{"compound": "Lu₂SiS", "space_group": "R3̄m, #166", "method": "HSE06", "formation energy from the elements [eV/atom]": -1.43}
{"compound": "Zn₃HgMg₂O₆", "space_group": "P3m1, #156", "method": "PBEsol+D3(BJ)", "remark": "doubtful: the gap is so narrow that the bands may be crossed or inverted", "theoretical minimum direct band gap [eV]": 0.042}
{"compound": "Heusler ScPd2Sn", "space_group": "Fm-3m", "system": "+1% uniaxial strain along [001]", "method": "HSE03", "theoretical band gap E_g [eV]": 0.00, "measured": "unstrained ScPd2Sn (Fm-3m): band gap = 0 eV (a metal, no gap)"}
{"compound": "V₂MgO₆", "space_group": "C2/m, #12", "system": "-2.4% biaxial strain parallel to (010)", "method": "PBEsol", "minimum optical phonon frequency ω_min at the Γ point (imaginary modes negative) [cm^-1]": 108.6}